Sn3Si5C4Ge4 (P3m1), at a pressure of 10 GPa by GGA-PBEsol -> DOS within ~0.4 eV of EF 0.223 states/eV per atom
R8 Si (R-3), at 7.5 GPa by PET-OMAD-S (machine-learned potential) (remark: without LO-TO splitting) -> highest optical phonon frequency at Γ 537 cm⁻¹ [experiment: Si (diamond cubic, Fd-3m) at ambient pressure: highest zone-centre phonon 520 cm⁻¹ (single crystal, micro-Raman)]